DFT results

* GaNb3S6 (P6_322): HSE06 hybrid DFT cell volume per atom 17.6 Å³/atom
* Li5CuBi2 (P-4m2), (201) surface: r2SCAN meta-GGA E_surf 0.47 J m⁻²
* AsCdHgP3 (C2): r²SCAN+rVV10 formation enthalpy -0.06 eV atom⁻¹
* Bi5Cd2In (Cm): r²SCAN+rVV10 ρ 9.72 g/cm³, energy relative to competing phases 105 meV/atom, cohesive energy per atom 2.16 eV atom⁻¹, total density of states (TDOS) at EF 0.40 per eV per atom
* HfMoNbV3 (R3m): r2SCAN meta-GGA ρ 8.98 g/cm³, cohesive energy per atom 5.49 eV atom⁻¹, total density of states (TDOS) at EF 1.506 per eV per atom
* Au3Ge2Si3P6 (I-43m), temperature: 900, bands: hse06, carriers: holes, doping: 19: phonons at Γ and the response to a field (r²SCAN) DC dielectric constant specified in the AMSET settings 24.1, effective polar phonon energy 13 meV
* (111)-oriented NiSi2 surface (Fm-3m), spin polarization neglected: r2SCAN meta-GGA workfunction 4.66 eV; vs experiment: NiSi2 (Fm-3m): work function = 5.03 eV
* KNbSe2 (P-6m2): r²SCAN+rVV10 magnetization M 0.00 Bohr magnetons per atom
* rhombohedral CdO3Ti: r²SCANh (remark: without LO-TO splitting) highest-frequency Γ mode without LO–TO splitting 707 cm-1; vs experiment: highest zone-centre phonon = 694 cm⁻¹ (powder, Raman spectroscopy)
* Ir2P2Sr (P3_221): r2SCAN meta-GGA magnetization M 0.00 Bohr magnetons per atom
* (101)-oriented GeIn4Te5 surface (I4/m): r²SCAN+rVV10 workfunction 4.35 eV
* (213)-oriented GeSb4SiZn2 surface (I-4): r2SCAN meta-GGA E_surf 0.66 J m⁻²
* Fe2O4Sr (Pca2_1): HSE06 hybrid DFT theoretical minimum direct energy gap 4.38 eV, theoretical energy gap including spin-orbit interaction 4.33 eV
* Cu2NiO4Ti (C2/m): r²SCAN+U (remark: without LO-TO splitting) highest-frequency Γ mode without LO–TO splitting 714 cm-1
* As2ClGa2H2I (R3m): HSE06+D3 theoretical minimum direct energy gap 1.41 eV, ρ 4.22 g/cm³
* TiRuSi (Pnma), (112) surface: r2SCAN meta-GGA E_surf 2.25 J m⁻²